First-principles data

With SevenNet-l3i5 (machine-learned potential), we obtain for Cr3Fe3Ge2 (Amm2) a GH of 40.19 GPa and an isotropic Young's modulus in the Voigt–Reuss–Hill (VRH) scheme of 112.4 GPa.
Calculations on CoRu3AgCd3 (P4mm) with PET-OMat-S (machine-learned potential) yield a GH of 45.05 GPa, an isotropic Young's modulus in the Voigt–Reuss–Hill (VRH) scheme of 117.9 GPa, an elastic stiffness constant C11 of 149.1 GPa, an elastic stiffness constant C12 of 82.78 GPa, an elastic stiffness constant C13 of 81.35 GPa and an elastic stiffness constant C33 of 138.7 GPa.
As measured, MgO (Fm-3m) has a shear modulus of 131 GPa and a Young's modulus of 332 GPa (298 K, Irtran 5). With r2SCAN+D4, we obtain for B3 MgO a GH of 52.04 GPa, an isotropic Young's modulus in the Voigt–Reuss–Hill (VRH) scheme of 137.8 GPa, an elastic stiffness constant C11 of 160.8 GPa, an elastic stiffness constant C12 of 115.6 GPa and an elastic stiffness constant C44 of 90.04 GPa.
Calculations on In3AlGaP5 (Cm, monoclinic) with MACE-MPA-0 (machine-learned potential) yield a GH of 35.41 GPa and an isotropic Young's modulus in the Voigt–Reuss–Hill (VRH) scheme of 92.31 GPa.
With MACE-MPA-0 (machine-learned potential), we obtain for Mg2CdZnO4 (Pm, monoclinic) a GH of 33.69 GPa, an isotropic Young's modulus in the Voigt–Reuss–Hill (VRH) scheme of 91.02 GPa, a Hill-averaged Poisson ratio of 0.351, a longitudinal acoustic velocity (polycrystalline average) of 5.688 km s⁻¹, an aggregate shear-wave velocity VS of 2.728 km s⁻¹ and a Debye characteristic temperature from elastic data of 385.3 K.
Experiment gives Si (Fd-3m) a shear modulus of 64.1 GPa. Experiment gives Si (phase not stated) a Young's modulus of 160 GPa (polycrystal, microscale structure). Calculations on hexagonal diamond Si (P63/mmc, hexagonal) with PBE yield a GH of 61.23 GPa, an isotropic Young's modulus in the Voigt–Reuss–Hill (VRH) scheme of 149.3 GPa and an energy relative to the R-3 phase of -148.2 meV per atom.
With PBE, we obtain for CuPt-ordered InGaAs2 (remark: doubtful) a GH of 29.78 GPa, an isotropic Young's modulus in the Voigt–Reuss–Hill (VRH) scheme of 75.26 GPa, an elastic stiffness constant C11 of 95.29 GPa, an elastic stiffness constant C12 of 34.37 GPa, an elastic stiffness constant C13 of 27.23 GPa and an elastic stiffness constant C33 of 109.7 GPa.
Calculations on Mn4Hg3Pd (Im-3m, cubic) with MACE-MPA-0 (machine-learned potential) yield a GH of 26.38 GPa, an isotropic Young's modulus in the Voigt–Reuss–Hill (VRH) scheme of 72.55 GPa, a Γ-point frequency of the computational cell's topmost phonon branch of 196.5 cm-1 and a Hill-averaged Poisson ratio of 0.375.
Calculations on CdAl4As4S (R3m, rhombohedral) with PET-OMat-S (machine-learned potential) yield a GH of 34.61 GPa, an isotropic Young's modulus in the Voigt–Reuss–Hill (VRH) scheme of 87.86 GPa, an elastic stiffness constant C11 of 115.5 GPa, an elastic stiffness constant C12 of 39.56 GPa, an elastic stiffness constant C13 of 33.33 GPa and an elastic stiffness constant C33 of 128.2 GPa.
Calculations on Li2AgAu (Fm-3m, cubic) with PET-OMat-S (machine-learned potential) yield a GH of 10.94 GPa, an isotropic Young's modulus in the Voigt–Reuss–Hill (VRH) scheme of 30.52 GPa, an elastic stiffness constant C11 of 49.50 GPa, an elastic stiffness constant C12 of 47.98 GPa, an elastic stiffness constant C44 of 32.89 GPa and a Hill-averaged Poisson ratio of 0.395.
With PET-OMAD-S (machine-learned potential), we obtain for HfScTi2Si4 (Pm, monoclinic) a GH of 86.36 GPa and an isotropic Young's modulus in the Voigt–Reuss–Hill (VRH) scheme of 213.2 GPa.
When Si3N4 (Fd-3m) is measured, the shear modulus is 148 GPa (γ, spinel, nanoindentation) and the Young's modulus is 583.8 GPa (cubic spinel (gamma), ceramic, Brillouin scattering). With PET-OMat-S (machine-learned potential), we obtain for spinel Si3N4 a GH of 248.9 GPa, an isotropic Young's modulus in the Voigt–Reuss–Hill (VRH) scheme of 585.8 GPa and an energy relative to the P63/m phase of 151.7 meV per atom.
With PET-OMat-S (machine-learned potential), we obtain for InGaAlAs3 (P3m1, trigonal) a GH of 32.60 GPa, an isotropic Young's modulus in the Voigt–Reuss–Hill (VRH) scheme of 82.02 GPa, an elastic stiffness constant C11 of 103.9 GPa, an elastic stiffness constant C12 of 34.65 GPa, an elastic stiffness constant C13 of 28.30 GPa and an elastic stiffness constant C33 of 118.2 GPa.
With PET-MAD-S 1.6+D3(BJ) (machine-learned potential), we obtain for AlBNAs (P-6m2, hexagonal) a GH of 42.78 GPa, an isotropic Young's modulus in the Voigt–Reuss–Hill (VRH) scheme of 107.8 GPa, an elastic stiffness constant C11 of 416.4 GPa, an elastic stiffness constant C12 of 151.4 GPa, an elastic stiffness constant C13 of -6.87 GPa and an elastic stiffness constant C33 of 26.71 GPa.
With GFN1-xTB (tight binding), we obtain for WSSe (P-3m1, trigonal) a GH of 38.43 GPa, an isotropic Young's modulus in the Voigt–Reuss–Hill (VRH) scheme of 94.73 GPa, an elastic stiffness constant C11 of 193.9 GPa, an elastic stiffness constant C12 of 29.71 GPa and an elastic stiffness constant C13 of 13.47 GPa.
Calculations on Ga8P7Sb (Cm, monoclinic) with PET-OMat-S (machine-learned potential) yield a GH of 43.80 GPa and an isotropic Young's modulus in the Voigt–Reuss–Hill (VRH) scheme of 108.3 GPa.
Calculations on SnWS4 (Imma, orthorhombic) with MACE-MPA-0 (machine-learned potential) yield a GH of 23.01 GPa and an isotropic Young's modulus in the Voigt–Reuss–Hill (VRH) scheme of 56.99 GPa.
With MACE-MPA-0 (machine-learned potential), we obtain for Cd2Sn2SeTe3 (P4/mmm) a GH of 19.36 GPa, an isotropic Young's modulus in the Voigt–Reuss–Hill (VRH) scheme of 50.04 GPa, an elastic stiffness constant C11 of 66.19 GPa, an elastic stiffness constant C12 of 34.17 GPa, an elastic stiffness constant C13 of 21.22 GPa and an elastic stiffness constant C33 of 76.15 GPa.
Calculations on TiGeSi2O8 (Immm, orthorhombic) with rigid-ion Morse (force field) yield a GH of 132.4 GPa, an isotropic Young's modulus in the Voigt–Reuss–Hill (VRH) scheme of 343.1 GPa, a Hill-averaged Poisson ratio of 0.296, a longitudinal acoustic velocity (polycrystalline average) of 9.941 km s⁻¹, an aggregate shear-wave velocity VS of 5.350 km s⁻¹ and a Debye characteristic temperature from elastic data of 851.3 K.
With MACE-MPA-0 (machine-learned potential), we obtain for HfVNb2N4 (Pmm2, orthorhombic) a GH of 133.6 GPa, an isotropic Young's modulus in the Voigt–Reuss–Hill (VRH) scheme of 340.8 GPa, a Hill-averaged Poisson ratio of 0.275, a longitudinal acoustic velocity (polycrystalline average) of 6.802 km s⁻¹, an aggregate shear-wave velocity VS of 3.788 km s⁻¹ and a Debye characteristic temperature from elastic data of 573.5 K.
With PET-OMat-S (machine-learned potential), we obtain for ZrNbO4 (P-4m2, tetragonal) a GH of 66.07 GPa, an isotropic Young's modulus in the Voigt–Reuss–Hill (VRH) scheme of 174.6 GPa, an elastic stiffness constant C11 of 338.2 GPa, an elastic stiffness constant C12 of 195.0 GPa, an elastic stiffness constant C13 of 60.48 GPa and an elastic stiffness constant C33 of 234.1 GPa.
Calculations on ZnWO4 (F-43m, cubic) with MACE-MPA-0+D3(BJ) (machine-learned potential) yield a GH of 7.64 GPa, an isotropic Young's modulus in the Voigt–Reuss–Hill (VRH) scheme of 22.00 GPa, an elastic stiffness constant C11 of 66.42 GPa, an elastic stiffness constant C12 of 57.80 GPa, an elastic stiffness constant C44 of 11.22 GPa and a Hill-averaged Poisson ratio of 0.440.
Calculations on ScNbCl8 (P2, monoclinic) with PBE+D3(BJ) yield a GH of 5.92 GPa and an isotropic Young's modulus in the Voigt–Reuss–Hill (VRH) scheme of 15.21 GPa.
With MACE-MPA-0 (machine-learned potential), we obtain for Pb5C4Ge (R3m, rhombohedral) a GH of 20.18 GPa, an isotropic Young's modulus in the Voigt–Reuss–Hill (VRH) scheme of 54.96 GPa, an elastic stiffness constant C11 of 106.2 GPa, an elastic stiffness constant C12 of 48.87 GPa, an elastic stiffness constant C13 of 48.96 GPa and an elastic stiffness constant C33 of 91.12 GPa.